Calculated properties

orthorhombic PbCl2 was studied in r2SCAN+rVV10, where its lowest optical phonon frequency equals 26 1/cm and its highest zone-centre vibrational frequency including the LO shift equals 226 1/cm.

Within HSE06+D3, LiTlSe in No. 62 is found to have a calculated smallest direct gap of 1.70 eV, a D_calc of 7.50 g/cm3 and an energy above the convex hull of competing phases of 34 meV per atom.

Within PBEsol, LaPd3Be in No. 221 is found to have a volume per atom of 17.0 Å³/atom.

Within HSE06+D3, HgI2 in Cmc21 is found to have a formation enthalpy of -0.34 eV atom⁻¹. Experiment gives HgI2 (Cmc21) a formation enthalpy of -102.9 kJ/mol (yellow, 298 K).

BaHg2Tl6 in No. 162 (wavelength: 633, thickness: 10) was studied in r²SCAN, where its minimum plasma energy over polarizations equals 4.48 eV, its principal plasma energy ratio ħω_p,mid/ħω_p,max equals 1, its reflectivity at 633 nm equals 77 %, its plasmonic quality factor −ε1/ε2 at 633 nm equals 1.21, its lightness index L* equals 90 and its red–green coordinate a* equals 0.00.

Within PBEsol, PbSnTa2S4 in No. 164 is found to have an Allen–Dynes logarithmic average frequency of 10.8 meV.

Within HSE06 with spin-orbit coupling where it matters, Sr3SnSeS3 in Cm (carriers: both) is found to have an electron effective mass m* of 0.23 m0.

YSeF in No. 63 was studied in HSE06, where its calculated band gap equals 2.28 eV.

Cs4NaBiSe in No. 160 was studied in HSE06, where its calculated band gap equals 0.95 eV.

NaBiP2S6 in No. 7 was studied in r2SCAN+rVV10, where its formation enthalpy equals -0.58 eV atom⁻¹.

Within r2SCAN+rVV10, CuAlI4 in No. 82 is found to have a formation enthalpy of -0.58 eV atom⁻¹.

Within HSE06, Na3LiTi2O6 in No. 12 is found to have a high-frequency dielectric constant of 3.71, a lowest zone-centre optical mode frequency of 80 1/cm and a highest zone-centre vibrational frequency including the LO shift of 734 1/cm.

Ag2CO3 in No. 11 was studied in HSE06, where its volume per atom equals 13.7 Å³/atom. In experiments on it, the volume is 12.57 Å³/atom (diffraction).

MgBeAs in No. 129 was studied in r²SCAN, where its net magnetization equals 0.00 μB per atom.

Within r²SCAN, DyPd2Sn in No. 194 is found to have a D_calc of 10.23 g/cm3, an energy above the convex hull of competing phases of -23 meV per atom and a DOS at the Fermi level of 0.46 per eV per atom.

Within r2SCAN+rVV10, Na2PdBr6 in No. 162 is found to have a net magnetization of 0.00 μB per atom.

Within vdW-DF3-opt2, IrO2 in P-3m1 is found to have a volume per atom of 11.8 Å³/atom. Experiment gives IrO2 (P42/mnm) a volume of 10.68 Å³/atom (diffraction).

Within an independent-particle absorption spectrum (r2SCAN, shifted to HSE06's gap), CsZnAs in No. 74 (gap: HSE06, wavelength: 589, thickness: 500) is found to have a calculated absorption onset offset E_onset − Eg of 0.19 eV, a difference in optical absorption threshold between polarizations of 0.99 eV, an optical absorption coefficient α at 589 nm of 1.52 per μm, a theoretical maximum solar cell efficiency for a film 500 nm thick of 23.3 %, an index of refraction n for 589 nm light of 3.00 and an optical anisotropy Δn (589 nm) of 1.061.

CsAgMoS4 in No. 82 was studied in r2SCAN+rVV10, where its net magnetization equals 0.00 μB per atom.

HfNbMo4 in No. 123 was studied in phonons alone in r2SCAN, at 300 K, where its electron mean free path λ at 300 K (r2SCAN) equals 15.2 nm.

Within r2SCAN, of the electrons alone, at long wavelengths, CsNaHfF6 in F-43m is found to have a double refraction of 0.000 and a n of 1.420.

Within PBEsol, Cu3Au-type Pt3Ge is found to have a lowest plasma frequency ωp along any direction of 2.89 eV, an ωp (maximum over directions) of 2.89 eV, a r.m.s. velocity on the Fermi surface of 3.61 10⁵ m/s, a resistivity × mean free path (ρλ) of 22.5 10⁻¹⁶ Ω m², a ρλ along the best axis of 22.5 10⁻¹⁶ Ω m² and a product of bulk resistivity and mean free path along the least favourable axis of 22.5 10⁻¹⁶ Ω m².

PbSnS3 in Pnma was studied in HSE06+D3, where its calculated band gap equals 1.46 eV. Measurements on it find a band gap of 1.05 eV (orthorhombic).

Within r²SCAN, InO(OH) in Pmn21 is found to have a largest squared coupling factor of the longitudinal thickness mode of 5.5 %, a maximum longitudinal piezoelectric strain coefficient of 4.9 pC/N, a maximum longitudinal piezoelectric stress coefficient of 1.09 C/m², a maximum effective transverse piezoelectric coefficient e31,f of 0.55 C/m², a piezoelectric voltage coefficient g33 along the direction of its maximum of 50.9 mV m/N and a maximum piezoelectric energy-harvesting FOM (e31,f)²/(ε_0ε_r) of 3.8 GPa.

Within r2SCAN with spin-orbit coupling, Sb2SI in No. 166 is found to have a signed inversion gap at the r2SCAN level (positive if normal, negative if inverted) of -0.31 eV.

Within r2SCAN+rVV10, ordered Ba0.5Ca0.5F4 in No. 10 is found to have a D_calc of 3.26 g/cm3, an energy above the convex hull of competing phases of 133 meV per atom and a cohesive energy of 3.62 eV atom⁻¹.

CsB3O5 in No. 19 was studied in HSE06, where its calculated band gap equals 7.22 eV. In experiments on CsB3O5 (P212121), the optical gap is 7.42 eV (absorption edge).

Within DD-r2SCANH with spin-orbit coupling, CaZnSi2O6 clinopyroxene is found to have a calculated band gap of 8.10 eV.

Within r²SCAN, YCuSnS3 in Cmcm is found to have a net magnetization of 0.00 μB per atom.

Within HSE06, PbGe2S3 in No. 36 is found to have a calculated band gap of 1.46 eV.

TcGe in No. 221 was studied in r²SCAN, where its net magnetization equals 0.00 μB per atom.

HfFeSn in No. 216 was studied in r²SCAN, where its formation enthalpy equals -0.14 eV atom⁻¹.